{"formula": "trigonal Co6H", "sg": "#162", "case": "double counting: fixed, kelvin: 600", "xc": "PBEsol+DMFT at 600 K with a fixed double counting, paramagnetic", "gap in the paramagnetic DMFT spectral function [eV]": 0.0, "correlation-induced mass enhancement calculated with DMFT": 2.1, "electronic specific heat coefficient γ per formula unit from dynamical mean-field theory [mJ/(mol K²)]": 96.1, "largest long-lived local moment along one axis in paramagnetic DMFT [μ_B]": 0.7, "largest equal-time local moment along one axis in DMFT [μ_B]": 1.59}
{"formula": "tetragonal CuIn8Sn", "sg": "#123", "xc": "DFT (r2SCAN)", "V/N [A^3/atom]": 24.7}
{"formula": "trigonal TlC19F5", "sg": "#143", "xc": "hybrid DFT (HSE06)", "calculated minimum direct band gap [eV]": 0.09}
{"formula": "monoclinic CsAgF4", "sg": "#12", "xc": "DFT (r2SCAN)", "calculated bandgap [eV]": 2.01}
{"formula": "tetragonal CoMn3Te4", "sg": "#111", "xc": "r2SCAN+rVV10", "volumetric mass density [g/cm³]": 5.43, "energy relative to the most stable decomposition products [meV/atom]": 75, "energy of cohesion [eV atom⁻¹]": 3.56}
{"formula": "orthorhombic MnBr3", "sg": "#70", "xc": "r2SCAN+rVV10", "formation energy per atom [eV atom⁻¹]": -0.94}
{"formula": "triclinic Zn3(SO4)2(TeO3)", "sg": "#1", "xc": "r2SCAN with spin-orbit coupling", "spin splitting at the top of the valence band with the r2SCAN meta-GGA [meV]": 1, "r2SCAN Rashba coefficient αR at the valence band maximum [eV Å]": 0.01, "r2SCAN spin splitting at the conduction band minimum [meV]": 214, "valence-band-edge valley splitting calculated with r²SCAN [meV]": 0.000}
{"formula": "orthorhombic MgSiO3", "sg": "#60", "xc": "DFT (r2SCAN)", "V/N [A^3/atom]": 10.7, "measured": "volume 10.75 Å³/atom (diffraction)"}
{"formula": "EuWO2N", "sg": "P4/mmm", "xc": "DFT (r2SCAN)", "volumetric mass density [g/cm³]": 10.20, "energy relative to the most stable decomposition products [meV/atom]": 67, "energy of cohesion [eV atom⁻¹]": 6.24, "Fermi-level density of states [per eV per atom]": 0.34}
{"formula": "tetragonal Na8UP", "sg": "#129", "xc": "DFT (r2SCAN)", "V/N [A^3/atom]": 35.2}
{"formula": "trigonal Cu3SbI6", "sg": "#157", "xc": "DD-r2SCANH with spin-orbit coupling", "bandgap difference (lowest direct − fundamental, DD-r2SCANH) [eV]": 0.03}
{"formula": "tetragonal K2PtH4", "sg": "#123", "xc": "hybrid DFT (HSE06)", "calculated minimum direct band gap [eV]": 2.29}